Calculations on triclinic Ag₂GeS₃ (P1) with PBEsol yield a formation energy from the elements of -0.12 eV per atom. As measured, Ag2GeS3 (Cmc21) has a formation enthalpy of -0.342 eV/atom (298 K, EMF).
Calculations on A-type yttrium oxide (-3% uniaxial strain along [11-20]) with GLLB-SC yield a calculated E_gap of 7.57 eV. Measurements on unstrained Y2O3 (Ia-3) find a band gap of 5.6 eV (approximate value).
Calculations on triclinic C₁₈H₁₂As₄ (P-1) with r2SCAN+D3(BJ) yield a mass per unit volume of 1.965 g cm⁻³, a nearest-neighbor distance averaged over all atoms of 1.211 angstrom, a cell length a of 7.439 angstrom, a b-axis lattice constant of 7.743 angstrom and a c lattice constant of 8.964 angstrom.
With vdW-DF3-opt2, we obtain for PdPb (Cmcm) an average DOS within approximately ±0.2 eV of the Fermi level of 0.542 states/eV per atom and an average band velocity magnitude at EF of 7.800 10⁵ m/s.
Calculations on a 2D sheet of ClScTe with HSE06 (remark: doubtful) yield an electron affinity χ of 4.08 eV.
Calculations on tetragonal Ag₂Br₅HfI (I4mm) with TASK yield a calculated E_gap of 2.88 eV.
Calculations on rhombohedral O₁₂Sc₆W (R-3) with PET-OMAD-S+D3(BJ) (machine-learned potential) yield a volume per atom of 11.0 Å³ per atom. In experiments on it, the volume is 11.64 Å³/atom (diffraction).
Calculations on triclinic C₄H₁₀Se (P1) with rVV10 yield a me* of 0.93 m_0.